Compound  Symmetry  System  Method  Remark  Result  experiment
WICl  P-1  -  r2SCAN+rVV10  -  interchain binding energy 244 meV/Å  -
Y$_3$Pt$_3$As$_2$  P-62m  -  r²SCAN  -  ΔH$_f$ -1.34 eV/atom  -
YTiGe  P4/nmm  -  r²SCAN  -  net magnetization 0.16 μ_B/atom  -
YAuGa  P6$_3$/mmc  -  r²SCAN  -  atomic volume 20.8 Å3/atom  -
MgNiRuGe  F-43m  -  r²SCAN  -  net magnetization 0.00 μ_B/atom  -
ScTi$_2$MnRu$_4$  I4$_1$/amd  -  r²SCAN  -  highest magnetic moment on any atom 3.54 μB; μ$_{0M}$ 0.00 T; absolute DOS spin polarization at E$_F$ 0.0 %; energy of the lowest non-ferromagnetic order relative to the ferromagnetic state -43 meV per magnetic atom  -
Yb2Sn  P63/mmc  -  r²SCAN  -  net magnetization 0.00 μ_B/atom  -
ScUO4  C2/c  -  r²SCAN  -  compression modulus 153 GPa  -
BaCa(SO4)2  P321  -  r²SCAN  -  calculated bandgap 6.20 eV  -
V$_2$O$_5$  I2$_1$3  -  r2SCAN+U  -  atomic volume 29.1 Å3/atom  V2O5 (Pmmn): volume 12.80 Å³/atom (292 K, diffraction)
Na$_2$NiSe$_2$  C2/m  double counting: fixed, kelvin: 600  PBEsol+DMFT at 600 K with a fixed double counting  -  relative DMFT spectral weight of the magnetic ions at the poorer gap edge (taken as 0 for no gap or a gap set by a wide band) 0.0 %  -
RbSc2SbS5  C2/m  -  r2SCAN+rVV10  -  density 3.37 g/cm³; ΔE vs. competing phases 33 meV atom⁻¹; crystal binding energy relative to isolated atoms 4.65 eV/atom  -
Rb3Lu3Te2S4  P-3m1  -  GGA-PBEsol  -  αK_T (PBEsol, 300 K) 1.92 MPa/K  -
BaHg$_2$Bi$_2$  P4/nmm  -  r²SCAN  -  net magnetization 0.00 μ_B/atom  -
PdSnF$_8$  C2  -  r²SCAN  -  calculated bandgap 1.20 eV  -
CaBePN$_3$  Cc  -  r²SCAN  -  density 3.35 g/cm³; ΔE vs. competing phases 35 meV atom⁻¹; crystal binding energy relative to isolated atoms 5.15 eV/atom  -
perovskite CuSeO$_3$  -  -  r2SCAN+rVV10  -  ΔH$_f$ -0.83 eV/atom  CuSeO3 (phase not stated): formation enthalpy -386.9 kJ/mol, or -0.80199 eV/atom (single crystal, 298.15 K, solution calorimetry)
Gd$_2$Mg$_3$Au$_5$  I4/m  -  GGA-PBE  -  atomic volume 20.8 Å3/atom  -
ZnNiMnO$_4$  Imma  -  r²SCAN  -  net magnetization 0.14 μ_B/atom  ZnNiMnO4 (spinel, Fd-3m): saturation moment per atom 0.124 μB
LuNbPd$_2$Sn$_2$  I-42d  -  HSE  -  calculated minimum direct band gap 0.91 eV  -
K$_2$V$_2$Br$_5$F  P2$_1$  -  r²SCAN  -  highest magnetic moment on any atom 2.18 μB; μ$_{0M}$ 0.00 T; energy of the lowest non-ferromagnetic order relative to the ferromagnetic state -102 meV per magnetic atom  -
Li$_3$AuC$_4$  R32  -  r²SCAN  -  density 4.11 g/cm³; ΔE vs. competing phases 341 meV atom⁻¹; crystal binding energy relative to isolated atoms 4.68 eV/atom  -
half-Heusler ScPtBi  -  -  r²SCAN  -  compression modulus 110 GPa  -
defect chalcopyrite CdAl2Se4  I-4  -  a fit to the RPA's screening (on r2SCAN's bands)  -  range-separation parameter μ 1.18 Å⁻¹  -
Cs$_2$HgCl$_2$  P4/nmm  -  r2SCAN+rVV10  -  density 4.40 g/cm³; ΔE vs. competing phases 115 meV atom⁻¹; crystal binding energy relative to isolated atoms 2.74 eV/atom  -
Mg2Ru4IrSi3  R-3m  -  r²SCAN  -  density 9.21 g/cm³; crystal binding energy relative to isolated atoms 5.52 eV/atom; total DOS at the Fermi energy 0.55 per eV per atom  -
orthorhombic ZnGeN2  Pna21  -  DD-RSH-CAM with spin-orbit coupling  -  calculated bandgap 3.84 eV  band gap 3.2 eV (powder, diffuse reflectance at room temperature)
AgAuBr$_2$Cl$_2$  P2$_1$/c  -  rev-vdW-DF2  -  calculated bandgap 0.42 eV  -
LaHfO2N  Ima2  -  r²SCAN  -  net magnetization 0.00 μ_B/atom  -
ZnAl$_2$GeN$_4$  Cmc2$_1$  -  r²SCAN  -  density 4.74 g/cm³; crystal binding energy relative to isolated atoms 4.93 eV/atom  -
HoNi2Ge2  I4/mmm, tetragonal  compare: elements  RPBE  4f levels left out  GGA-RPBE atomic volume 16.58 Å3/atom; formation energy computed using the RPBE functional -0.649 eV/atom  -
ZnCo2S4  Pnma  -  r²SCAN  -  atomic volume 15.5 Å3/atom  -